Q: What does DFT (r2SCAN) give for the (20-1) surface of Sc2FeGe2 (C2/m)?
A: The work function is 3.2 eV.

Q: What does DFT (r2SCAN) give for the neutral N vacancy (V$_\text{N}$) in MgScZrN$_{3}$ (P3$_{1}$12)?
A: The change in net magnetic moment per vacancy is 0.00 μB.

Task: estimate the DFT (r2SCAN) result for Ni$_{3}$InSn$_{4}$Sb (P3m1).
Answer: volume per atom 22 Å³ per atom

Q: What does DFT (r2SCAN) give for the (001) Ru$_{6}$PdPt$_{6}$Au$_{8}$ surface (C2/m) (slab: large)?
A: The adsorption energy E$_{ads}$ of H at the r2SCAN level is -0.04 eV, the adsorption energy of OOH calculated with the r²SCAN functional is 4.38 eV and the E$_{ads}$(H) − E$_{ads}$(OOH) (r²SCAN) is -4.42 eV.

Q: What does hybrid DFT (HSE06) give for TbBi$_{2}$O$_{4}$Cl (P4/mmm) (remark: 4f levels left out)?
A: The calculated band-gap energy is 2.4 eV.

Task: estimate the r²SCAN+U result for alpha-NaVO$_{3}$.
Answer: volume per atom 14 Å³ per atom
In experiments on NaVO3 (Cc), the volume is 13.74 Å³/atom (diffraction).

Task: estimate the r²SCAN+rVV10 result for the (100) Pt$_{2}$Cu surface (C2/m).
Answer: work function 5.5 eV

Task: estimate the DFT (r2SCAN) result for Fe4Co3Pt (R-3m).
Answer: enthalpy of formation -0.2 eV per atom

Task: estimate the DFT (r2SCAN) result for Heusler Cu$_{2}$HfAl (Fm-3m).
Answer: calculated density 9.45 g/cm³, energy above the lowest-energy combination of other phases 14 meV atom⁻¹, cohesive energy per atom 4.79 eV per atom and density of states at the Fermi level 0.28 per eV per atom

Task: estimate the DFT (r2SCAN) result for Mo$_{8}$AlSi$_{15}$ (P4mm).
Answer: calculated density 6.26 g/cm³, energy above the lowest-energy combination of other phases 2 meV atom⁻¹, cohesive energy per atom 5.41 eV per atom and density of states at the Fermi level 0.19 per eV per atom

Q: What does RPBE give for the (0001) NiPt$_{3}$ surface (R-3m) (slab: large)?
A: The RPBE adsorption energy difference E$_{ads}$(H) − E$_{ads}$(O) is -2.26 eV.

Task: estimate the the study of adsorption in HSE06+D4 (starting from r²SCAN+rVV10's structures) result for the (110) surface of defect chalcopyrite CdIn2Te4 (I-4).
Answer: energy of adsorption of oxygen from D4-corrected HSE06 1.60 eV, energy of adsorption of sulfur from D4-corrected HSE06 0.37 eV and oxygen adsorption energy minus sulfur adsorption energy using HSE06 with the D4 dispersion correction 1.23 eV

Task: estimate the DFT (r2SCAN) result for KTlBa$_{5}$Nb$_{8}$O$_{26}$ (Cm).
Answer: calculated density 5.38 g/cm³, energy above the lowest-energy combination of other phases 46 meV atom⁻¹ and cohesive energy per atom 6.35 eV per atom

Task: estimate the hybrid DFT (HSE06) result for NaLi$_{10}$Ca$_{4}$NbSi$_{4}$S$_{20}$ (I-42m).
Answer: calculated band-gap energy 2.6 eV

Task: estimate the r²SCAN+rVV10 result for BaTiN2 (P21/c).
Answer: calculated density 4.99 g/cm³, energy above the lowest-energy combination of other phases 33 meV atom⁻¹ and cohesive energy per atom 5.75 eV per atom

Task: estimate the DFT (r2SCAN) result for CsK$_{3}$LaBi$_{3}$S$_{8}$ (R-3m).
Answer: volume per atom 29 Å³ per atom